DFT results

Compound & Space group & System & Theory & V/N [Å3/atom] & experiment \\
\hline
AuAgBeGeO$_{4}$ & I$\bar{4}$ & - & r2SCAN+D3(BJ)-ATM & 11.8 & - \\
RbAgH2I4 & I222 & - & PBEsol & 33.0 & - \\
Cu2GaAlO4 & P-3m1 & at 4 GPa & PBEsol & 10.2 & - \\
cobalt distannide (CoSn$_{2}$) & I4/mcm & - & r2SCAN & 18.0 & volume = 18.42 Å³/atom (diffraction) \\
NbTaZrSi$_{6}$ & P2 & - & PBEsol & 14.9 & - \\
Sn$_{3}$PdSr & Fmm2 & - & PBEsol & 25.7 & Sn3PdSr (I4mm): volume = 25.77 Å³/atom (diffraction) \\
cubic cesium metatantalate & - & - & HSE06 & 13.8 & - \\
AlW$_{4}$B & I422 & - & r2SCAN & 13.7 & - \\